Calculated properties

Formula; Symmetry; Case; Functional; Remark; Result; experiment
trigonal Cd2SeTe(11-20) surface; P3m1, trigonal; 9.1 Å thin film; r2SCAN; -; CBM depth below vacuum 3.92 eV; -
BiVO4; P4/nbm; -; PBE+U; -; hole conductivity effective mass (directional harmonic mean) 0.544 m₀; -
Nb2V2CN3; Cm; (010) surface, 6.1 Å film; PBE; -; vacuum work function 3.83 eV; -
orthorhombic YScAl3N5; Imm2, orthorhombic; -; PET-MAD-S 1.6 (machine-learned potential); -; V/N 10.4 Å3/atom; -
trigonal K3ClI2; P-3m1, trigonal; point defect S_{I}, 1 of 8 replaced; HSE06; doubtful: the cells may be in different spin or electronic states, so their differences needn't come from the stated change; calculated largest energy gap near the Fermi level 2.979 eV; -
monoclinic Sc5InN6(100) surface; C2/m, monoclinic; 9.5 Å thin film; PBE; -; IP 3.52 eV; -
W; Im-3m; (111) surface, 4.6 Å film; revPBE; doubtful; electronic DOS in a window of about ±0.2 eV centered on the Fermi energy 0.602 states/eV per atom; -
TiSnSe4; Imma; (110) surface, 8.0 Å film; PBE; -; CBM depth below vacuum 5.52 eV; -
trigonal Hf2TiC3(10-10) surface; P-3m1, trigonal; 5.6 Å thin film; r2SCAN; -; vacuum work function 3.78 eV; -
ThCr2Si2-type BaRu2As2; -; -; LDA; -; electronic DOS in a window of about ±0.4 eV centered on the Fermi energy 0.414 states/eV per atom; -
Mo3SeS5; -; atomically thin sheet; WC; doubtful; CBM depth below vacuum 4.39 eV; -
tetragonal Hf2TiN3; I4/mmm, tetragonal; -; PBEsol; doubtful: it includes the strain energy of another functional's geometry; formation energy from the elements -2.06 eV per atom; -
hexagonal molybdenum mononitride; P6_3/mmc, hexagonal; point defect Bi_{Mo} (site 1 of 2), 1 of 16 replaced; PBEsol; -; electronic DOS in a window of about ±0.4 eV centered on the Fermi energy 0.415 states/eV per atom; -
YScN2; -; (110) slab, thickness ≈ 10 Å, indexed as {100} in the underlying cubic cell, Al substituted for the outermost Y; PBE; -; "mean nearest-neighbour (NN) spacing 2.132 angstrom; separation of the outermost nuclei along the surface normal 6.917 angstrom; minimum distance d_min from a substitution site to any atom in the rest of the slab 1.944 angstrom"; -
trigonal GeSi2; P3m1, trigonal; -; HSE06; -; "calculated largest energy gap near the Fermi level 1.123 eV; calculated occupied-unoccupied gap 1.123 eV"; -
rhombohedral Hg3Zn2SeTe4; R3m, rhombohedral; -; MACE-MPA-0 (machine-learned potential); -; second-order elastic constant C44 13.60 GPa; -
InNbO4; P2/c; -; LDA; -; V/N 11.9 Å3/atom; volume 11.96 Å³/atom (diffraction)
Mo3Sn; -; (0001) slab, ca. 9 Å thick, outermost tin exchanged for cadmium; PBEsol; -; electronic DOS in a window of about ±0.2 eV centered on the Fermi energy 0.892 states/eV per atom; -
Au4ZnCd3; R-3m; -; PBEsol; doubtful: the cell and its end members may not have kept one structure; ΔE_mix vs. R-3m AuCd and R-3m AuZn 19.97 meV per atom; -
rocksalt lead monotelluride(110) surface; Fm-3m, cubic; 13.9 Å thin film; r2SCAN; doubtful: it includes the strain energy of another functional's geometry; surface energy per unit area 0.31 J/m2; -
Sn2Si2SSe7; P1; -; PBE; doubtful; electron band mass 0.92 m₀; -
orthorhombic KHg2(110) surface; Imma, orthorhombic; 4.3 Å thin film; LDA; -; electronic DOS in a window of about ±0.2 eV centered on the Fermi energy 0.590 states/eV per atom; -
trigonal MgZn2S2Se; P3m1, trigonal; -; PBEsol; -; lowest q = 0 optical phonon frequency ν_opt (minus sign if imaginary) 49.83 cm⁻¹; -
ThSb; Fm-3m; (001) surface, 18.9 Å film; r2SCAN; -; "mean nearest-neighbour (NN) spacing 3.138 angstrom; distance between the top and bottom atomic planes of the slab 16.40 angstrom; minimum distance between any two atoms 3.054 angstrom"; -
tetragonal SrCo2As2(101) surface; I4/mmm, tetragonal; 7.4 Å thin film; r2SCAN; doubtful: it includes the strain energy of another functional's geometry; surface energy per unit area 1.01 J/m2; -
Mg7Ge7C2N12; P-1; close pair; PBEsol; -; calculated occupied-unoccupied gap 0.802 eV; -
tetragonal Cu3Au5; I4/mmm, tetragonal; -; PBEsol; -; "a 5.619 angstrom; c-axis length 7.614 angstrom"; -
trigonal WMo3S3Se5; P3m1, trigonal; neutral point defect V_{S} (site 3 of 3), 36-atom simulation cell; PBE+D3(BJ); -; "average outward relaxation of the first-neighbor shell around the defect 0.009 angstrom; largest displacement of a host atom 0.103 angstrom"; -
monoclinic CsInTe3(010) surface; P2_1/c, monoclinic; 13.3 Å thin film; HSE06@PBE; -; IP 4.63 eV; -
Sb4S3SeTe2; -; Sn substituting for Sb (site 3 of 4) in a sheet, 1 in 16; HSEsol; -; "calculated largest energy gap near the Fermi level 0.417 eV; calculated occupied-unoccupied gap 0.409 eV; maximum site-projected spin moment 0.176 Bohr magnetons"; -
tetragonal MnCuInAl(110) surface; P4mm, tetragonal; 4.2 Å thin film; PBE; -; calculated E_gap 0.00 eV; -
orthorhombic Ga2AsSb; Pmm2, orthorhombic; point defect Sn_{As} (site 1 of 2), 1 of 6 replaced; PBE; -; calculated occupied-unoccupied gap 0.000 eV; -